Simulation summary

CsAg2Cl2I [P21/m] was studied in DFT (PBEsol), where its ΔH<sub>f</sub> equals -0.97 eV atom⁻¹.
monoclinic Sc<sub>4</sub>TiVPt<sub>6</sub> [C2/m] was studied in r2SCAN+rVV10, where its net magnetic moment μ equals 0.25 Bohr magnetons per atom.
tetragonal Ta<sub>2</sub>AgCu [P4mm] was studied in DFT (r2SCAN), where its ΔH<sub>f</sub> equals 0.25 eV atom⁻¹.
Within HSEsol, tetragonal Ca<sub>2</sub>AgIn [P4/mmm] is found to have a volume per atom of 26.4 Å3/atom.
hexagonal Ta<sub>2</sub>CB [P-6m2] was studied in DFT (PBEsol), where its electronic density of states near the Fermi level (within about 0.2 eV) equals 0.265 states/eV per atom, its Fermi velocity averaged over the Fermi surface equals 5.876 10⁵ m/s, its Drude ħω_p (rms average over x, y and z) equals 4.426 eV, its basal-plane Drude plasma energy ħω_p equals 3.277 eV, its free-carrier plasma energy in the c direction equals 6.107 eV and its direction-averaged resistivity scaling figure of merit (ρ<sub>0λ</sub>) equals 17.59 10⁻¹⁶ Ω m².
tetragonal Pt<sub>5</sub>GaP [P4/mmm] (under uniaxial strain of -1.5% in the [110] direction) was studied in SevenNet-l3i5 (machine-learned potential), where its volume per atom equals 15.4 Å3/atom.
Within DFT (PBEsol), tetragonal Mg<sub>5</sub>O<sub>2</sub>Te<sub>3</sub> [I-4m2] is found to have an elastic constant C<sub>13</sub> of 34.47 GPa, an elastic constant C<sub>33</sub> of 103.0 GPa, an elastic constant C<sub>44</sub> of 1.89 GPa and a ν<sub>VRH</sub> of 0.407.
tetragonal Pd<sub>2</sub>ZnAl [P4/mmm] was studied in PET-OMat-S (machine-learned potential), where its volume per atom equals 14.5 Å3/atom.
tetragonal YPtZnAl<sub>2</sub> [I4mm] was studied in r2SCAN+SOC, where its electronic density of states near the Fermi level (within about 0.2 eV) equals 0.453 states/eV per atom.
Within HSE06+D3(BJ), trigonal VMoSSe3 [P3m1, #156] is found to have a net magnetic moment μ of 0.17 Bohr magnetons per atom.
Within DFT (r2SCAN), trigonal GaBNSb [P3m1] ((0001) plane strained biaxially by +2.4%) is found to have a volume per atom of 15.7 Å3/atom.
InGaAl4N6 [P3m1] was studied in PET-MAD-S 1.6 (machine-learned potential) (remark: without LO-TO splitting), where its ω<sub>max</sub>(Γ) equals 818 1/cm.
hexagonal KAlSi [P-6m2] was studied in DFT (LDA) (remark: doubtful: the gap is so narrow that the bands may be inverted), where its reciprocal of the direction-averaged inverse hole effective mass equals 0.446 m₀.
Within rVV10, rhombohedral LaHI<sub>2</sub> [R3m] is found to have a bulk modulus B of 26 GPa.
η-AuSn<sub>4</sub> [Ccce] (under uniaxial strain of +1.6% in the [100] direction) was studied in MVS, where its electronic density of states near the Fermi level (within about 0.2 eV) equals 0.379 states/eV per atom.
Ba2Cu2HfSe3S2 [C2/m] was studied in DFT (r2SCAN), where its ΔH<sub>f</sub> equals -1.57 eV atom⁻¹.
tetragonal YCu<sub>3</sub>Ge [P4mm] was studied in DFT (PBEsol), where its ΔH<sub>f</sub> equals -0.34 eV atom⁻¹.
Within hybrid DFT (HSE06), monoclinic ScInGa<sub>2</sub>N<sub>4</sub> [C2/m] is found to have a calculated smallest direct gap of 3.066 eV.
Within DFT (r2SCAN), trigonal Zn<sub>3</sub>Zr<sub>2</sub>TiN<sub>6</sub> [P31m] is found to have a volume per atom of 11.8 Å3/atom.
tetragonal Li<sub>2</sub>Be<sub>2</sub>PSb [P4mm] (cell parameters taken from Li<sub>2</sub>Be<sub>2</sub>PAs) was studied in hybrid DFT (HSE06), where its calculated band gap equals 1.01 eV.
Within hybrid DFT (HSE06), orthorhombic KNaMgZnP<sub>2</sub> [Pmm2] is found to have a volume per atom of 22.3 Å3/atom.
Within DFT (r2SCAN), triclinic YO<sub>2</sub> [P-1] is found to have an a-axis lattice constant of 3.720 angstrom, a unit-cell edge length b of 5.618 angstrom, a lattice parameter c of 6.522 angstrom, a density of 4.987 g/cm³ and a mean NN distance of 2.032 angstrom.
Within PET-OMAD-S (machine-learned potential), tetragonal In<sub>2</sub>TeS<sub>4</sub> [I4/m] is found to have a bulk modulus B of 21 GPa.
Within hybrid DFT (HSE06), cubic barium disilicide (under uniaxial strain of +1.5% in the [001] direction) is found to have a frequency of the lowest Γ-point optical mode (negative values denote imaginary frequencies) of 55.80 1/cm.
Within hybrid DFT (HSE06), Mn2InSbO6 [R3] (on the lattice of Mg2InSbO6) is found to have a maximum spin magnetic moment on a single atom of 4.326 μ_B. Experiment gives unstrained Mn2InSbO6 (alloy, R3) an ordered moment of 3.2 μB (for Mn, 2 K, neutron powder diffraction).
Within DFT (r2SCAN), rhombohedral InGa<sub>4</sub>As<sub>4</sub>Sb [R3m] is found to have an a-axis lattice constant of 4.126 angstrom, a lattice parameter c of 51.04 angstrom, a density of 5.397 g/cm³ and a mean NN distance of 2.503 angstrom.
ScIrGa2 [Cmcm] (at 4.5 GPa) was studied in DFT (r2SCAN), where its a-axis lattice constant equals 4.184 angstrom, its unit-cell edge length b equals 9.563 angstrom, its lattice parameter c equals 6.466 angstrom, its density equals 9.669 g/cm³, its mean NN distance equals 2.572 angstrom and its d<sub>min</sub>(Ir–first shell) equals 2.518 angstrom.
tetragonal NiFe<sub>2</sub>ZnN [P4/mmm] was studied in hybrid DFT (HSE06) (remark: doubtful: it includes the strain energy of another functional's geometry), where its ΔH<sub>f</sub> equals -0.08 eV atom⁻¹.
rhombohedral KRhF<sub>6</sub> [R-3] (under 10 GPa) was studied in DFT (r2SCAN), where its volume per atom equals 11.5 Å3/atom.
3R-tungsten disulfide [R3m] ((0001) plane strained biaxially by +2.4%) was studied in GFN1-xTB (tight binding) (remark: doubtful: it relaxed to a cell whose proportions differ from the given one's by over 8%), where its volume per atom equals 17.6 Å3/atom. As measured, unstrained WS2 (R3m) has a volume of 17.74 Å³/atom (diffraction).
Within evGW@r2SCAN, monoclinic CaSbO<sub>2</sub>Cl [P2<sub>1</sub>/m] ((001) plane strained biaxially by -2%) is found to have a calculated band gap of 5.54 eV.
orthorhombic TaPt [Pmma] was studied in DFT (PBEsol), where its bulk modulus B equals 270 GPa.